formula & space group & theory & remark & maximum magnetic moment on an individual atom [Bohr magnetons] & saturation magnetic polarisation J$_{s}$ [T] & min(E$_{non}$-FM) − E$_{FM}$ [meV per magnetic atom] & experiment \\
\hline
rhombohedral Cd$_{2}$MnUO$_{6}$ & R3, no. 146 & r²SCAN+U & the magnetic order is undecided & 4.16 & 0.43 & 0.0 & - \\
hexagonal perovskite CsVCl$_{3}$ & - & DFT-PBE & - & 2.27 & 0.00 & -197 & ordered moment = 1.97 μB (for V, extrapolated to 0 K, by neutron scattering) \\
FeMoO4 & P-421m & r²SCAN+U & - & 3.95 & 0.00 & -107 & - \\
triclinic Li$_{3}$Cr$_{2}$O$_{5}$ & P1, no. 1 & r²SCAN+U & - & 2.36 & 0.00 & -9 & - \\